First-principles data

Task: estimate the PBEsol result for Pd6CuAu2Zn3 in No. 65.
Answer: average DOS within approximately ±0.4 eV of the Fermi level 0.306 states/eV per atom, Hill-averaged shear modulus GH 50.72 GPa, E_VRH 138.9 GPa, maximum zone-centre phonon frequency ω_max of the modelled cell 225.5 1/cm, formation energy referenced to the P4/mmm phases of Pd2AuZn and Pd2CuZn 13.48 meV atom⁻¹ and ν (Hill average) 0.369

Q: What does r2SCAN give for Cu2GeSTe2 in No. 44 (+1.5% uniaxial strain along [001])?
A: The mean atomic volume is 23.9 Å3/atom.

Q: What does r2SCAN give for Ga2Al2In3P7 in No. 44?
A: The lowest zone-center optical phonon frequency (negative if imaginary) is 55.46 1/cm.

Task: estimate the TM result for PtMn in No. 123 (+2.25% biaxial strain in the (110) plane).
Answer: total magnetic moment per atom 0.00 μ_B/atom

Q: What does LDA give for Tl3ClBr2 in P-3m1 (remark: doubtful)?
A: The effective mass of electrons is 0.27 m_e.

Task: estimate the PBEsol result for ZnIn2SnSb4 in No. 121.
Answer: mean atomic volume 32.8 Å3/atom

Task: estimate the HSE06 result for Ga4AlP3As2 in R3m (+3% biaxial strain in the (10-10) plane, other dimensions held).
Answer: calculated Eg (direct) 1.619 eV

Q: What does HSE06 give for Ca4NiPt3Ga2 in Cm?
A: The calculated energy gap is 0.00 eV.

Task: estimate the r2SCAN result for In2BiSbSe4 in No. 10 (-1.6% biaxial strain in the (001) plane).
Answer: mean atomic volume 27.5 Å3/atom

Q: What does PBEsol+U give for delafossite LaCuO2 in No. 166 (-1.2% biaxial strain in the (0001) plane)?
A: The strain energy is 3.049 meV atom⁻¹ and the average in-plane normal stress (+ tensile, − compressive) is -2.192 GPa.

Q: What does HSE06 give for Ta2Si in P-3m1 (-1% biaxial strain in the (10-10) plane)?
A: The average DOS within approximately ±0.2 eV of the Fermi level is 0.283 states/eV per atom, the average band velocity magnitude at EF is 5.205 10⁵ m/s, the strain energy is 1.366 meV atom⁻¹ and the average in-plane normal stress (+ tensile, − compressive) is -0.893 GPa.

Task: estimate the PBEsol+D3(BJ) result for Cd3BAsO3 in No. 194 (remark: doubtful: it includes the strain energy of another functional's geometry).
Answer: ΔHf -1.09 eV atom⁻¹

Q: What does MACE-MPA-0 (machine-learned potential) give for hexagonal-diamond germanium (-1% uniaxial strain along [1-100])?
A: The lowest zone-center optical phonon frequency (negative if imaginary) is 74.79 1/cm.

Q: What does PBEsol give for LaBiO2Se in No. 11 (-3% uniaxial strain along [001])?
A: The static dielectric constant ε0 is 27.1.

Q: What does r2SCAN give for Ba2MgF6 in No. 139?
A: The ΔHf is -4.07 eV atom⁻¹.

Task: estimate the SOGGA11 result for In4GaP3Sb2 in R3m (at 8 GPa).
Answer: lowest zone-center optical phonon frequency (negative if imaginary) -27.41 1/cm

Q: What does PBEsol give for cubic cadmium selenide in No. 216 (-3% biaxial strain in the (110) plane)?
A: The mean atomic volume is 27.3 Å3/atom.
Experiment gives unstrained CdSe (P63mc) a volume of 28.05 Å³/atom (diffraction).

Task: estimate the HSE03 result for Fr2AgGaF6 in No. 225 (-0.75% biaxial strain in the (111) plane).
Answer: mean atomic volume 18.1 Å3/atom

Q: What does HSEsol give for Ga3NSb2 in No. 119?
A: The mean atomic volume is 21.3 Å3/atom.

Q: What does mBEEF give for Ti4MoWC4 in No. 6 (+1.5% biaxial strain in the (001) plane, other dimensions held)?
A: The average DOS within approximately ±0.2 eV of the Fermi level is 0.313 states/eV per atom.

Task: estimate the HISS result for Hf4AsN2S in No. 187 (on the lattice of Hf4AuN2S).
Answer: average DOS within approximately ±0.2 eV of the Fermi level 0.301 states/eV per atom

Q: What does PBEsol+D3 give for cinnabar (mercury sulfide) in No. 154 (+1.6% biaxial strain in the (11-20) plane)?
A: The lowest zone-center optical phonon frequency (negative if imaginary) is 39.28 1/cm.

Q: What does PBEsol give for Cd2Zn2TeS3 in No. 8?
A: The effective mass of electrons is 0.10 m_e.

Q: What does PBEsol give for LaYGaZn in No. 216?
A: The lowest zone-center optical phonon frequency (negative if imaginary) is 108.9 1/cm, the λe-ph is 0.584 and the electron mean free path λ (300 K) is 4.634 nm.

Q: What does r2SCAN-L give for Sc2SbAsO6 in R3m (-1.6% biaxial strain in the (10-10) plane)?
A: The mean atomic volume is 14.4 Å3/atom.

Task: estimate the PET-OMAD-S (machine-learned potential) result for NaPt3B in P6/mmm.
Answer: ΔHf -0.42 eV atom⁻¹

Task: estimate the r2SCAN+rVV10 result for ScInS2 in P63/mmc (-1.5% biaxial strain in the (0001) plane).
Answer: mean atomic volume 21.7 Å3/atom

Q: What does HSE06 give for CrGeSTe in No. 166 (remark: doubtful: it relaxed to a cell whose proportions differ from the given one's by over 8%)?
A: The ΔHf is -0.36 eV atom⁻¹.

Task: estimate the HSE06+D3(BJ) result for WVMo2S8 in P-6m2.
Answer: mean atomic volume 16.6 Å3/atom

Task: estimate the r2SCAN result for AgMg2InO4 in No. 121.
Answer: ΔHf -1.91 eV atom⁻¹

Q: What does PBEsol give for HfThCl8 in No. 119?
A: The aggregate shear-wave velocity VS is 2.183 km/s and the θD from the mean sound velocity is 249.5 K.

Task: estimate the r2SCAN result for La2P in No. 141.
Answer: ΔHf -1.10 eV atom⁻¹